Compound, Symmetry, Case, Method, Remark, Result, measured
Fe₂Co₃Pt₃, "P-4m2, No. 115", -, SevenNet-0 (machine-learned potential), -, Voigt–Reuss–Hill shear modulus 43.18 GPa; Hill-averaged Young's modulus 120.3 GPa; C11 223.9 GPa; C12 187.7 GPa; C13 157.6 GPa; C33 240.1 GPa, -
PtSSe, -, sheet, DFT (PBEsol), -, theoretical band gap E_g 1.4 eV, -
NaIn, C2/m, -, MS2, doubtful: it includes the strain energy of another functional's geometry, ΔE_f -0.1 eV per atom, -
Hg₃S₂Se, "P3m1, No. 156", -, DFT (PBE), doubtful: it includes the strain energy of another functional's geometry, ΔE_f -0.2 eV per atom, -
HfZrGeSiO₈, "I-4, No. 82", +2.25% [100] uniaxial strain, PET-MAD-S 1.6+D3(BJ) (machine-learned potential), -, mean atomic volume 10 A^3/atom, -
Co₃As₄O₁₄, "P-1, No. 2", -, PBE+U, -, mean atomic volume 13 A^3/atom, -
Te, "Pm-3m, No. 221", -1% [110] uniaxial strain, DFT (r2SCAN), -, theoretical band gap E_g 0.0 eV, unstrained Te (helical chains): band gap 0.33 eV
ZrPtS₄, "P2/m, No. 10", -, hybrid DFT (HSE06), -, theoretical E_g (direct) 1.692 eV, -
SrMnPt, "Imma, No. 74", -, SevenNet-0 (machine-learned potential), not the ground state, Voigt–Reuss–Hill shear modulus 22.83 GPa; Hill-averaged Young's modulus 61.80 GPa, -
Hf₂GeSiSe₂, "P-4m2, No. 115", -, DFT (PBEsol), -, Voigt–Reuss–Hill shear modulus 82.32 GPa; Hill-averaged Young's modulus 202.0 GPa; C11 222.7 GPa; C12 76.24 GPa; C13 84.67 GPa; C33 177.6 GPa, -
HgSiN2, P3m1, at 2.5 GPa, DFT (r2SCAN), doubtful, density of states within about 0.2 eV of the Fermi energy 0.057 states/eV per atom, -
ordered Sn₀.₅Si₀.₅C, "P3m1, No. 156", -, DFT (r2SCAN), -, electron effective mass m* 0.40 mₑ, -
ordered Sn₀.₅Ge₀.₅Se₂, "P-3m1, No. 164", -, PBE+D3(BJ), -, B_0 38 GPa, -
ordered Zr₀.₅Ti₀.₅Si, "Pmn2₁, No. 31", at 5 GPa, DFT (PBE), -, mean atomic volume 16 A^3/atom, -
PbTa₂O₆, "Pnma, No. 62", -, DFT (PBEsol), -, maximum first-shell Pb–neighbour separation r_max 2.714 Å, -
ordered Ge₀.₃₇₅Si₀.₆₂₅, "Cmm2, No. 35", at 2 GPa, GFN1-xTB (tight binding), without LO-TO splitting, highest optical phonon frequency at Γ 455 cm⁻¹, -
Li2FeCoP2, P-4m2, +1% biaxial strain in the (001) plane, DFT (PBE), -, ε_⊥ (normal to the (001) plane) -0.587 %, -
alpha-Ga, -, +1.2% equibiaxial strain in (100), SevenNet-l3i5 (machine-learned potential), -, "strain energy per atom 0.629 meV per atom; average in-plane normal stress (+ tensile, − compressive) 0.385 GPa", -
Rb2NaAgTi2O6, C2, +2.25% shear strain between [001] and [010], DFT (r2SCAN), doubtful: the differences between the cells may be largely numerical noise or rounding, electron effective mass m* 1.04 mₑ, -
SnPb9Si6, P3m1, -, DFT (PBE), -, mean atomic volume 33 A^3/atom, -
rock-salt PbTe, Fm-3m, -, PW91, -, mean atomic volume 35 A^3/atom, "volume 33.36 Å³/atom (120 K, diffraction)"
Ba₄PbTi₅O₁₅, "P4/mmm, No. 123", +2.25% equibiaxial strain in (001), PET-MAD-S 1.6 (machine-learned potential), -, "strain energy per atom 12.30 meV per atom; average in-plane normal stress (+ tensile, − compressive) 6.667 GPa", -
InAl₂P₂As, "P3m1, No. 156", +1.12% [1-100]/[11-20] shear strain, HSEsol, -, theoretical E_g (direct) 1.615 eV, -
GeSi₁₁, "Cm, No. 8", "-2.4% biaxial strain parallel to (001), zero out-of-plane strain", MACE-MPA-0 (machine-learned potential), -, "strain energy per atom 15.56 meV per atom; average in-plane normal stress (+ tensile, − compressive) -5.200 GPa", -
BaMgAs, "I4/mmm, No. 139", -, DFT (PBEsol), doubtful: it relaxed to a cell whose proportions differ from the given one's by over 8%; without LO-TO splitting, highest optical phonon frequency at Γ 278 cm⁻¹, -
TiSiC2, P3m1, -, DFT (PBEsol), -, theoretical band gap E_g 1.1 eV, -
ReMoO₆, "P4mm, No. 99", -, DFT (PBEsol), -, calculated density 5.814 g/cm³; unit cell dimension a 5.330 Å; unit-cell edge length c 3.801 Å, -
In₂Ga₅AlN₈, "P3m1, No. 156", -1.6% equibiaxial strain in (0001), DFT (PBE), -, mean atomic volume 12 A^3/atom, -
Ga4TeSe3, P3m1, -, PBE+D3(BJ), -, harmonic mean of the directional hole effective masses 0.150 mₑ; Voigt–Reuss–Hill shear modulus 18.71 GPa; Hill-averaged Young's modulus 46.63 GPa; C11 86.20 GPa; C12 23.55 GPa, -
Ba₂InSbSe₅, "Cmc2₁, No. 36", +1.5% equibiaxial strain in (001), DFT-LDA, -, maximum first-shell Ba–neighbour separation r_max 3.523 Å; ε_⊥ (normal to the (001) plane) -1.620 %, -
Pb₂HfZrO₆, "P4mm, No. 99", +1.6% equibiaxial strain in (110), SevenNet-l3i5+D3(BJ) (machine-learned potential), -, mean atomic volume 15 A^3/atom, -
HfZr₂TiO₈, "C222, No. 21", +2% equibiaxial strain in (001), DFT (r2SCAN), -, "strain energy per atom 6.090 meV per atom; average in-plane normal stress (+ tensile, − compressive) 3.789 GPa", -